Computed values

When undoped HfO2 (phase not stated) is measured, the band gap is 5.5 eV (bulk). According to N12-SX, Mg at the Hf position (Mg_Hf) in hafnium oxide (Pca21) (1 in 8) has a theoretical max. energy gap near EF of 4.332 eV, a theoretical HOMO-LUMO gap of 1.402 eV, a net spin magnetic moment per cell of 2 μB and a largest local spin magnetic moment μ_spin of 0.665 μB.
At the LDA+U level, a neutral O vacancy defect (Vac_O) (site 3 of 8) in Ti3SiO8 (Pm) (24-atom cell) (remark: doubtful) shows a theoretical max. energy gap near EF of 1.607 eV.
When undoped LuVO4 (I41/amd) is measured, the band gap is 3.79 eV (normal-incidence reflectance maximum). At the hybrid DFT (HSE06) level, Sn at the Lu position (Sn_Lu) in lutetium orthovanadate (C2/c) (1 in 4) shows a theoretical max. energy gap near EF of 3.100 eV and a theoretical HOMO-LUMO gap of 0.000 eV.
At the hybrid DFT (HSE06) level, CdAgCsTe2 (I-4m2) shows a theoretical max. energy gap near EF of 1.783 eV and a theoretical HOMO-LUMO gap of 1.783 eV.